When orthorhombic C9H8N2O7 (space group Fdd2) is calculated with r²SCAN+rVV10, the volume is 9.2 Å³/atom.
We ran r²SCAN on triclinic Mo4Nb2Ti5 (space group P-1) and found that its volume is 16.5 Å³/atom.
When Sc2Mg2Ag2AuIn (space group P-4m2) is calculated with r²SCAN, the volume is 19.4 Å³/atom.
When tetragonal CuRhY2 (space group P4/mmm) is calculated with r²SCAN, the volume is 20.3 Å³/atom.
We ran r²SCAN+rVV10 on AgTe2S (space group Cm) and found that its volume is 25.9 Å³/atom.
When EuCuTeO6 (space group P-31c) is calculated with r²SCAN, the volume is 12.6 Å³/atom.
When tetragonal Ga10FeLa2 (space group I4/mmm) is calculated with r²SCAN, the volume is 19.3 Å³/atom.
We ran r²SCAN+rVV10 on RbLiPb2Br6 (space group R3) and found that its volume is 34.4 Å³/atom.
When orthorhombic PtYSi2 (space group Cmcm) is calculated with r²SCAN, the volume is 18.1 Å³/atom.
We ran r²SCAN+U+rVV10 on orthorhombic CrTl2Cl3F (space group Cmmm) and found that its volume is 23.0 Å³/atom.
When trigonal AlRh3Hf2 (space group P-3m1) is calculated with r²SCAN, the volume is 16.0 Å³/atom.
We ran r²SCAN on orthorhombic RhMg4Y (space group Pmma) and found that its volume is 22.0 Å³/atom.
We ran r²SCAN on Sr2Pt3Al8 (space group P42/nmc) and found that its volume is 18.7 Å³/atom.
We ran r²SCAN+rVV10 on orthorhombic Ag4BrCl2F (space group Pmn2_1) and found that its volume is 21.0 Å³/atom.
We ran r²SCAN on CaPtGeO6 (space group P-31c) and found that its volume is 12.4 Å³/atom.
When hexagonal Mo3Zn2O8 (space group P6_3mc) is calculated with r²SCAN+U, the volume is 11.0 Å³/atom. In experiments on it, the volume is 10.94 Å³/atom (diffraction).